Relaxed structures from a DFT study of InP (F-43m) with Sc on 3.12% of the In sites (6.1×10²⁰ cm⁻³); periodic array of neutral dopants, at the undoped r2SCAN+rVV10 lattice

They can include metastable forms, forms that only their symmetry keeps from distorting, and reference structures, such as a clean host or a free molecule. Many lattices were held, and may come from another functional.

A doped cell (31 In, 32 P and 1 Sc atoms), relaxed in r2SCAN on the undoped crystal's lattice:
64
Lattice="11.7714 0 0 0 11.7714 0 0 0 11.7714" pbc="T T T"
In 2.945 2.945 0.007
In 8.825 2.944 -0.001
In -0.001 5.884 0.002
In 5.884 5.883 0.004
In 8.823 8.823 0.007
Sc 0 11.768 0.002
In 5.884 11.77 0.003
P 1.47 1.47 1.475
P 7.358 1.468 1.475
P 4.416 4.415 1.476
P 10.299 4.412 1.475
P 1.47 7.356 1.474
P 7.353 7.352 1.475
P 4.412 10.298 1.474
P 10.298 10.297 1.475
In 2.945 0.004 2.948
In 0.004 2.945 2.949
In 5.886 2.939 2.944
In 2.941 5.885 2.945
In 8.828 5.883 2.945
In 5.883 8.827 2.944
In 11.764 8.823 2.949
In 8.824 11.764 2.95
P 4.416 1.471 4.419
P 10.299 1.469 4.416
P 1.472 4.415 4.421
P 7.355 4.413 4.416
P 4.413 7.355 4.417
P 10.296 7.352 4.42
P 1.469 10.299 4.415
P 7.353 10.296 4.421
In 2.941 2.94 5.89
In 8.828 2.941 5.885
In 5.884 5.884 5.889
In 11.769 5.883 5.888
In 2.94 8.828 5.885
In 8.827 8.827 5.891
In -0.001 11.77 5.889
In 5.884 11.769 5.888
P 1.471 1.47 7.362
P 7.353 1.472 7.355
P 4.412 4.413 7.361
P 10.296 4.415 7.357
P 1.471 7.353 7.355
P 7.356 7.354 7.361
P 4.415 10.296 7.356
P 10.298 10.299 7.361
In 8.823 0.005 8.827
In 5.883 2.94 8.832
In 11.764 2.944 8.828
In 2.94 5.884 8.832
In 8.828 5.884 8.833
In 0.003 8.823 8.827
In 5.886 8.828 8.831
In 2.945 11.763 8.829
P 4.411 1.47 10.303
P 10.298 1.47 10.303
P 1.47 4.411 10.302
P 7.353 4.415 10.302
P 4.418 7.352 10.301
P 10.298 7.356 10.303
P 1.471 10.295 10.303
P 7.357 10.3 10.302
In 2.946 8.821 11.769
